Simulation summary

According to PBE0, helvine (Be3Mn4Si3O12S) has a V/N of 12.3 A^3/atom. Experimentally, Be3Mn4Si3O12S (P-43n) has a volume of 12.14 Å³/atom (diffraction).
At the r2SCAN0 level, YGa2 (P6/mmm) shows a V/N of 20.8 A^3/atom. Measurements on YGa2 (P6/mmm) find a volume of 21.10 Å³/atom (diffraction).
At the PBE0 level, Ba2GdInTe5 (Cmc21) shows a V/N of 37.2 A^3/atom. In experiments on it, the volume is 35.32 Å³/atom (153 K, diffraction).
At the PET-OMATPES (a learned potential that was trained on r2SCAN), at its own relaxed structure and not DFT's level, InBr3 (C2/m) shows a V/N of 33.0 A^3/atom. Experimentally, it has a volume of 30.33 Å³/atom (diffraction).
At the RPBE level, α-ThSi2-type LaSi2 (I41/amd) shows a V/N of 22.3 A^3/atom.
At the r2SCAN+D3 level, Nb5Ge3 (I4/mcm) shows a V/N of 16.4 A^3/atom.
According to r2SCAN+rVV10, at 300 K with vibrations, galena (PbS) has a V/N of 26.8 A^3/atom. Experimentally, it has a volume of 25.86 Å³/atom (120 K, diffraction).
According to PBE, Cs3Sb2Br9 (P-3m1) has a V/N of 40.9 A^3/atom. In the lab, it shows a volume of 37.80 Å³/atom (diffraction).
At the vdW-DF3-opt2 level, zero-dimensional perovskite Cs4PbBr6 (R-3c) shows a V/N of 41.4 A^3/atom. Experimentally, it has a volume of 42.74 Å³/atom (293 K, diffraction).
At the PBE level, PrAs (Fm-3m) shows a V/N of 28.2 A^3/atom. When PrAs (Fm-3m) is measured, the volume is 26.96 Å³/atom (diffraction).
At the revPBE level, NaSc(SeO3)2 (Pnma) shows a V/N of 15.8 A^3/atom. In experiments on it, the volume is 14.24 Å³/atom (298 K, diffraction).
At the vdW-DF2 level, alpha-PdSn2 shows a V/N of 25.5 A^3/atom. When PdSn2 (I41/acd) is measured, the volume is 21.37 Å³/atom (diffraction).
According to PBE0, NaYTe4O10 (P42/nbc) has a V/N of 17.1 A^3/atom. In the lab, it shows a volume of 16.82 Å³/atom (298 K, diffraction).
At the r2SCAN+D4 level, L12 NbRh3 shows a V/N of 14.3 A^3/atom. Experiment gives it a volume of 14.34 Å³/atom (diffraction).
According to AM05, K2Hg(CN)4 (Fd-3m) has a V/N of 24.7 A^3/atom. In the lab, it shows a volume of 23.61 Å³/atom (diffraction).
At the BEEF-vdW level, stannite Cu2ZnGeSe4 (I-42m) shows a V/N of 23.2 A^3/atom. When Cu2ZnGeSe4 (I-42m) is measured, the volume is 21.73 Å³/atom (diffraction).
According to PBE, alpha-GaF3 has a V/N of 12.5 A^3/atom. As measured, it has a volume of 11.77 Å³/atom (293 K, diffraction).
At the PET-OMat (a learned potential that was trained on PBE), at its own relaxed structure and not DFT's level, WCl6 (R-3) shows a V/N of 33.9 A^3/atom. As measured, it has a volume of 25.50 Å³/atom (diffraction).
According to MS2, C15 CaAl2 has a V/N of 21.1 A^3/atom. As measured, CaAl2 (Fd-3m) has a volume of 21.49 Å³/atom (diffraction).
At the BEEF-vdW level, AuCu3-type YbIn3 shows a V/N of 26.2 A^3/atom. In experiments on it, the volume is 24.51 Å³/atom (diffraction).
At the HSEsol level, C15 YRh2 shows a V/N of 16.9 A^3/atom. Measurements on YRh2 (Fd-3m) find a volume of 17.29 Å³/atom (diffraction).
According to revPBE, AlB2-type NbB2 (P6/mmm) has a V/N of 9.4 A^3/atom.
According to revPBE, Ba3Bi2TeO9 (P-3c1) has a V/N of 17.4 A^3/atom. Experiment gives it a volume of 16.41 Å³/atom (diffraction).
At the LDA level, bixbyite In2O3 shows a V/N of 12.7 A^3/atom. Experimentally, it has a volume of 12.94 Å³/atom (diffraction).
According to optB88-vdW, Na2Mg(CO3)2 (R-3) has a V/N of 10.5 A^3/atom. Measurements on it find a volume of 10.54 Å³/atom (diffraction).
According to HSE06, pyrite-type OsS2 (Pa-3) has a V/N of 14.7 A^3/atom. Experimentally, it has a volume of 14.79 Å³/atom (diffraction).
According to r2SCAN, Y2Mo4O15 (P21/c) has a V/N of 15.9 A^3/atom. In the lab, Y2Mo4O15 (P21/c) shows a volume of 15.79 Å³/atom (293 K, diffraction).
At the PBE+D3 level, jalpaite Ag3CuS2 shows a V/N of 17.2 A^3/atom. Measurements on it find a volume of 18.41 Å³/atom (diffraction).
According to SCAN, pyrochlore Nd2Zr2O7 has a V/N of 13.9 A^3/atom. As measured, it has a volume of 13.86 Å³/atom (diffraction).
At the PBEsol level, KV2O4(IO3)3 (Ima2) shows a V/N of 14.5 A^3/atom. In the lab, KV2O4(IO3)3 (Ima2) shows a volume of 15.30 Å³/atom (293 K, diffraction).
According to PBE0, LuAg2 (I4/mmm) has a V/N of 20.6 A^3/atom.
According to RPBE, Hg3Se2Br2 (C2/m) (remark: it relaxed far from the starting structure) has a V/N of 39.7 A^3/atom. Experimentally, it has a volume of 28.79 Å³/atom (diffraction).